DFT results

Crystal & Space group & System & Functional & Remark & Result & observed \\
\hline
LaRu3Si2 & P6/mmm & - & GGA-PBEsol & - & atomic volume 16 Å3/atom & LaRu3Si2 (P63/m): volume = 16.55 Å³/atom (diffraction) \\
Ba2O6TiZr & P4/mmm & - & GGA-PBEsol & - & lattice parameter along the a axis 4.096 Å; c 8.121 Å; density ρ 6.214 g cm⁻³; mean nearest-neighbor separation 2.169 Å & - \\
pyrite-type CdSe2 & Pa-3 & - & GGA-PBEsol & - & calculated band-gap energy 0.6 eV & - \\
CsCl-type MgSc & - & uniaxial [110] strain of -0.8% & MS2 & - & DOS near EF (about ±0.2 eV) 1.049 states/eV per atom; average vF 3.662 10⁵ m/s & - \\
GaN & - & - & rSCAN & - & atomic volume 11 Å3/atom & volume = 11.52 Å³/atom (diffraction) \\
AgAuPb6 & R-3m & - & PET-OMat-S (machine-learned potential) & - & c11 58.54 GPa; c12 48.89 GPa; c13 42.46 GPa; c33 47.33 GPa; c44 7.74 GPa & - \\
Ge2NiRu & Pmc2_1 & - & DFT-LDA & - & atomic volume 13 Å3/atom & - \\
FeS4Sb & Cm & shear strain of +6.75% between the [010] and [001] directions & PBE+D3(BJ) & - & calculated band-gap energy 0.0 eV & - \\
T′-phase CuEu2O4 & - & - & MACE-MPA-0 (machine-learned potential) & - & atomic volume 13 Å3/atom & - \\
Al3GaO6 & Cm & uniaxial [001] strain of +0.8% & PW91 & - & hole effective mass mh* harmonically averaged over directions 3.382 mₑ; elastic strain energy 0.514 meV per atom; tension-positive uniaxial stress 2.051 GPa & - \\
Ba2O6SbV & Amm2 & - & r²SCAN & doubtful & electron effective mass 4.64 mₑ & - \\
Ge6Si5Sn & Cm & - & GFN1-xTB (tight binding) & - & lowest zone-centre optic mode frequency (negative when imaginary) 42.02 1/cm & - \\
GePbS6Si & P2 & - & GGA-PBE & - & ΔEf -0.1 eV per atom & - \\
Ba2FeNbO6 & P4/mmm & (001)-plane biaxial strain: +3% & GGA-PBE & not the ground state & DOS near EF (about ±0.2 eV) 0.211 states/eV per atom; spin polarization near EF -39.41 %; max. atomic spin moment ms 3.725 Bohr magnetons; elastic strain energy 19.22 meV per atom; average in-plane stress (tensile positive) 7.047 GPa & - \\
GeSc2Se2Te2 & Pmm2 & (010)-plane biaxial strain: +0.75% & SevenNet-0 (machine-learned potential) & - & elastic strain energy 0.817 meV per atom; average in-plane stress (tensile positive) 0.631 GPa & - \\
GeSe2Sn & - & 2D sheet & rev-vdW-DF2 & - & electron affinity (EA) 4.1 eV & - \\